{"formula": "Al5Hg", "sg": "P-6m2", "xc": "DFT (PBEsol)", "cell volume per atom [Å³ per atom]": 17.6}
{"formula": "osbornite (titanium nitride)", "case": "+1.5% (001) biaxial strain", "xc": "DFT (PBE)", "cell volume per atom [Å³ per atom]": 9.8, "lab value": "unstrained TiN (Fm-3m): volume = 9.49 Å³/atom (diffraction)"}
{"formula": "CuSr2Cl4I2", "sg": "I4/mmm", "case": "under 1.5 GPa", "xc": "DFT-LDA", "cell volume per atom [Å³ per atom]": 28.4}
{"formula": "AlB5N6", "sg": "R3", "xc": "GFN1-xTB (tight binding)", "cell volume per atom [Å³ per atom]": 6.8}
{"formula": "Al3P2As", "sg": "P-3m1", "xc": "GFN1-xTB (tight binding)", "cell volume per atom [Å³ per atom]": 17.0}
{"formula": "InGa3Se3S", "sg": "P3m1", "case": "-2.4% biaxial strain in the (0001) plane", "xc": "SevenNet-l3i5+D3(BJ) (machine-learned potential)", "cell volume per atom [Å³ per atom]": 24.3}
{"formula": "SnHf2SiO8", "sg": "I-4m2", "case": "uniaxial [110] strain of -1.2%", "xc": "DFT (PBE)", "cell volume per atom [Å³ per atom]": 12.2}
{"formula": "VCdO3", "sg": "Cmcm", "case": "input geometry: Cmc2_1, No. 36", "xc": "DFT (PBEsol)", "cell volume per atom [Å³ per atom]": 16.1, "lab value": "VCdO3 (Pnma): volume = 13.39 Å³/atom (diffraction)"}
{"formula": "AgScC2", "sg": "P4/nmm", "case": "under 6 GPa", "xc": "DFT (PBE)", "cell volume per atom [Å³ per atom]": 12.4}
{"formula": "AuCuSn2", "sg": "Pnnm", "case": "+1.5% biaxial strain in the (100) plane", "xc": "PBE+D3(BJ)", "cell volume per atom [Å³ per atom]": 21.5}
{"formula": "TaLi2AsO6", "sg": "R-3", "xc": "DFT (PBEsol)", "cell volume per atom [Å³ per atom]": 9.6}
{"formula": "SnMgTe2", "sg": "P-6m2", "xc": "DFT-LDA", "cell volume per atom [Å³ per atom]": 37.6}
{"formula": "aluminum thiophosphate", "sg": "I222", "case": "+0.8% (001) biaxial strain", "xc": "DFT-LDA", "cell volume per atom [Å³ per atom]": 22.7, "lab value": "unstrained AlPS4 (P222): volume = 23.99 Å³/atom (diffraction)"}
{"formula": "FeCo", "sg": "P4/nmm", "xc": "PET-OMat-S (machine-learned potential)", "cell volume per atom [Å³ per atom]": 11.3, "lab value": "FeCo (Pm-3m): volume = 11.66 Å³/atom (diffraction)"}
{"formula": "Ag6Mg", "sg": "I4/mmm", "case": "uniaxial [100] strain of -0.5%", "xc": "EAM (force field)", "cell volume per atom [Å³ per atom]": 17.8}
{"formula": "GeSi2", "sg": "Cm", "case": "uniaxial [010] strain of -1%", "xc": "Tersoff (force field)", "cell volume per atom [Å³ per atom]": 20.7}